Calculated properties

| Formula | Space group | Case | Functional | Remark | Result | experiment |
|---|---|---|---|---|---|---|
| Ag3HgAsO4 | P1, #1 | - | HSE06+D3 | - | theoretical Eg 1.94 eV | - |
| Li7Fe9O16 | P1, #1 | - | r²SCAN+U | - | magnetization M 0.09 μB/atom | - |
| Rh2CoGa | Fm-3m, #225 | double counting: fixed, kelvin: 1200 | PBEsol+DMFT at 1200 K with a fixed double counting | - | magnetic-ion contribution to the states at the poorer edge of the DMFT gap (0 if there is no gap or a wide band sets it) 0.0 % | - |
| CsRbAu2 | Fm-3m | - | derived from r²SCAN and from the RPA on the volume (on PBEsol's orbitals) | - | RPA contraction 3.6 % | - |
| GdZnBr5 | P4/n | - | r²SCAN+rVV10 | - | E_form -1.59 eV/atom | - |
| Zr3NiAl3Si2 | P-62m | - | r2SCAN | - | E_form -0.75 eV/atom | - |
| TlCdF3 | R3m | - | r2SCAN | - | density ρ 7.21 g cm⁻³; decomposition energy (negative if stable) 5 meV per atom; atomisation energy per atom 3.41 eV/atom | TlCdF3 (perovskite (cubic), Pm-3m): density = 7.309 g/cm³ (298 K, X-ray) |
| platinum ditelluride | P-3m1, #164 | - | PBE | - | magnetization M 0.00 μB/atom | - |
| oxygen | C2/m, #12 | - | r²SCAN+D4 | - | density ρ 1.81 g cm⁻³; decomposition energy (negative if stable) -66 meV per atom | O2 (solid): density = 1.36 g/cm³ |
| Fe8Ga3Al | Immm | - | r2SCAN | - | maximum atomic magnetic moment μ_max 2.78 μ_B; magnetic polarization J 1.55 T; absolute value of the spin polarization at EF 43 %; magnetic energy difference ΔE = E_other − EFM (lowest-energy other order) 45.3 meV per magnetic atom | - |
| silver(I) sulfide | Cmcm, #63 | - | r²SCAN+D4 | - | volume 19.6 Å^3/atom | Ag2S (P21/c): volume = 18.90 Å³/atom (diffraction) |
| BaGa2GeS6 | P1 | - | r2SCAN | - | magnetization M 0.00 μB/atom | - |
| MnV2O7 | P21/m, #11 | - | r²SCAN+U | - | E_form -2.08 eV/atom | - |
| LiTlSr2O4 | P2/m, #10 | - | a search for the first decomposition (r²SCAN), in part estimated by learned potentials | the crystal is unstable | decomposition energy per O2 released 0.52 eV per molecule | - |
| TbCuAl | Imma, #74 | - | r2SCAN | - | E_form -0.42 eV/atom | - |
| KAlC | P63/mmc, #194 | - | r2SCAN | - | magnetization M 0.00 μB/atom | - |